DFT results

cubic aluminum nitride (AlN) (F-43m), (110) surface plane, 15.5 Å film by PBE+D3 → electron affinity (EA) 2.80 eV [experiment: AlN (P63mc): electron affinity = 1.9 eV]
rhombohedral Br6GeMg (R3) by SevenNet-0+D3(BJ) (machine-learned potential) → formation energy per atom -1.14 eV per atom
trigonal Ga4Se3Te (P3m1), neutral selenium antisite on the tellurium site, 32-atom cell by PBE+D3(BJ) → theoretical maximum gap around the Fermi energy 0.484 eV, theoretical occupied-unoccupied gap 0.484 eV
thortveitite-type yttrium disilicate(110), 16.1 Å film by PBE → theoretical lowest direct bandgap 4.280 eV
tetragonal B2NP (P-4m2) by BLYP → theoretical maximum gap around the Fermi energy 0.880 eV, theoretical occupied-unoccupied gap 0.880 eV
monoclinic hafnium titanate (HfTiO4) (P2/c), (001) surface plane, 7.7 Å film by HSE06 → valence band maximum below the vacuum level 7.10 eV
tetragonal GeTiY(100) (P4/nmm), 4.0 Å film by PBEsol → average distance from each atom to its closest neighbor 2.684 Å, geometric slab thickness excluding atomic radii 2.109 Å, minimum distance between any two atoms 2.619 Å
osbornite (titanium nitride), titanium-site bismuth, 1 in 16 by LDA (remark: doubtful: it includes the strain energy of another functional's geometry) → substitution energy 9.85 eV
orthorhombic As5GaIn4 (Imm2) by PET-MAD-S 1.6+D3(BJ) (machine-learned potential) → isotropic shear modulus μ (Hill approximation) 27.60 GPa, E_VRH 71.52 GPa, ν (Hill average) 0.296, empirical-model Hv 4.167 GPa, longitudinal wave speed cL in a polycrystal 4.125 km s⁻¹, polycrystalline transverse sound velocity 2.221 km s⁻¹
monoclinic Ge5STe4 (Cm), neutral missing tellurium atom (site 4 of 4), 30-atom cell by HSE06@PBE → theoretical occupied-unoccupied gap 0.352 eV
rhombohedral H3LiMg(11-20) (R3c), 9.9 Å film by HSE06 → theoretical lowest direct bandgap 4.451 eV
orthorhombic MoTa2W(010) (Immm), 4.6 Å film by PBEsol → average distance from each atom to its closest neighbor 2.650 Å, geometric slab thickness excluding atomic radii 2.292 Å, minimum distance between any two atoms 2.543 Å
Zr4CN3 (C2/m), (010) surface, 8.0 Å film by PBEsol → density of states within about 0.2 eV of the Fermi energy 0.571 states/eV per atom
CdSnO3 (C2/m) by PBE (remark: doubtful) → ε(0) 12.9
tetragonal AsGa3Sb2(100) (I-4m2), 4.2 Å film by r²SCAN+D4 → electron affinity (EA) 4.01 eV
S-Al2CuMg(001), 14.1 Å film by PBEsol → average distance from each atom to its closest neighbor 2.527 Å, geometric slab thickness excluding atomic radii 13.33 Å, minimum distance between any two atoms 2.470 Å
delafossite CoO2Pd(11-20), 8.4 Å film by LDA → density of states within about 0.2 eV of the Fermi energy 0.556 states/eV per atom
hexagonal Sn2W (P6_222) by WC → theoretical VBM–CBM gap 0.00 eV
monoclinic GaInN2 (Cm) by PBEsol → theoretical maximum gap around the Fermi energy 0.439 eV, theoretical occupied-unoccupied gap 0.439 eV [experiment: In0.5Ga0.5N (alloy, wurtzite, P63mc): band gap = 1.75 eV (film, 295 K, optical absorption)]
trigonal Au2CuSn3 (P-31m), gold-site gallium (site 1 of 3), 25% Ga by r2SCAN → density of states within about 0.4 eV of the Fermi energy 0.376 states/eV per atom
hexagonal Na3Sb (P63/mmc), neutral Sb vacancy, 24-atom cell by mBJ → net spin magnetic moment per cell 1 Bohr magnetons, maximum atom-resolved spin moment 0.019 Bohr magnetons
trigonal SSe3Sn2 (P-3m1), selenium-site chlorine (site 3 of 3), 5.56% Cl by PBE+D3 (remark: doubtful) → net spin magnetic moment per cell 0.002 Bohr magnetons, maximum atom-resolved spin moment 0.000 Bohr magnetons
monoclinic C6Hf5Nb(010) (C2/m), 9.8 Å film by PW91 → work function φ 2.91 eV
epsilon-lutetium sulfide by r2SCAN (remark: doubtful) → average electron effective mass 0.91 m_0
sinoite (disilicon dinitride oxide), (110) surface plane, 18.8 Å film by CHGNet 0.3.0 (machine-learned potential) → specific surface energy 1.57 J/m²
NaAg2SbS4 (I-42m), (100) surface, 12.1 Å film by LDA → specific surface energy 0.43 J/m²
rhombohedral bismuth by LDA → density of states within about 0.2 eV of the Fermi energy 0.113 states/eV per atom
trigonal CuNi2(11-20) (P-3m1), 6.3 Å film by MEAM (force field) → specific surface energy 1.78 J/m²
CrB-type GeY(100), 8.6 Å film by PET-MAD-S 1.6 (machine-learned potential) → specific surface energy 1.62 J/m²
tetragonal AgAsFe(001) (P4/nmm), 6.1 Å film by revPBE (remark: doubtful) → density of states within about 0.2 eV of the Fermi energy 0.566 states/eV per atom
orthorhombic C3Hf2Zr(001) (Immm), 4.9 Å film by PBEsol → average distance from each atom to its closest neighbor 2.262 Å, geometric slab thickness excluding atomic radii 3.193 Å, minimum distance between any two atoms 2.236 Å
tistarite (titanium(III) oxide), (0001) surface plane, 6.9 Å film by WC → specific surface energy 1.95 J/m²